Calculated properties

At the PBE+rVV10L level, the (010) face of ordered Zr<sub>0.5</sub>Ti<sub>0.5</sub>Si (Pmn2<sub>1</sub>, #31) (d<sub>slab</sub> = 6.7 Å) shows an average DOS within approximately ±0.2 eV of the Fermi level of 0.582 states/eV per atom.

According to DFT-PBEsol, the (110) face of Ta<sub>2</sub>W<sub>2</sub>Mo (I4mm, #107) (d<sub>slab</sub> = 9.1 Å) has an average DOS within approximately ±0.2 eV of the Fermi level of 0.755 states/eV per atom.

According to WC, the (010) surface of CoPd2Ni3 (Amm2) (7.5 Å film) has a net spin moment of 0.83 μ_B/atom.

At the r²SCAN+rVV10 level, a 2D sheet of NbSe<sub>2</sub> (P6<sub>3</sub>/mmc, #194) (N = 2 layers) shows an E<sub>vac</sub> − E<sub>F</sub> of 5.78 eV. Experimentally, NbSe2 (P63/mmc) has a work function of 5.9 eV.